First-principles data

Task: estimate the PET-OMAD-S (machine-learned potential) result for In₆P₂As₃Sb (Cm, no. 8).
Answer: formation energy -0.16 eV atom⁻¹

Task: estimate the MACE-MPA-0 (machine-learned potential) result for CoPdNi (P3m1, no. 156) (remark: without LO-TO splitting).
Answer: highest phonon wavenumber at q = 0 (without LO–TO splitting) 253 1/cm

Task: estimate the GGA-PBE result for a sheet of VOBr (+4% uniaxial strain along a shortest lattice vector, other dimensions held).
Answer: N(E) within ~0.2 eV of E_F 0.768 states/eV per atom, spin polarisation near the Fermi level 100 %, max. atomic spin moment m_s 1.900 μ_B, E_strained − E_unstrained 10.46 meV per atom and uniaxial membrane stress (negative in compression) 3.906 N/m

Task: estimate the PBE+SOC result for MgSnPAs (R3m, no. 160) (remark: doubtful).
Answer: N(E) within ~0.2 eV of E_F 0.117 states/eV per atom

Q: What does GGA-PBE give for ZrTa₄C₅ (R3̄m, no. 166) (under 15 GPa)?
A: The unit-cell edge length a is 3.147 Å, the lattice parameter c is 38.60 Å, the theoretical density is 13.17 g/cm3, the mean NN distance is 2.216 Å, the shortest Ta–neighbor distance in the first coordination shell is 2.206 Å and the longest center-to-vertex distance in the Ta coordination polyhedron is 2.220 Å.

Task: estimate the MACE-MPA-0 (machine-learned potential) result for Na₂AgNbO₄ (P6̄m2, no. 187).
Answer: lowest Γ-point phonon frequency excluding acoustic modes (imaginary reported as negative) -93.55 1/cm

Task: estimate the GGA-PBE result for Li₅AgO₂S (P4/mmm, no. 123) (+0.75% strain applied along the [100] axis) (remark: doubtful).
Answer: average electron effective mass 0.75 m_e

Q: What does GGA-PBE give for rocksalt KBr (Fm3̄m, no. 225) (remark: without LO-TO splitting)?
A: The highest phonon wavenumber at q = 0 (without LO–TO splitting) is 101 1/cm.
Experiment gives KBr (Fm-3m) a highest zone-centre phonon of 115 cm⁻¹ (film, far-infrared transmission).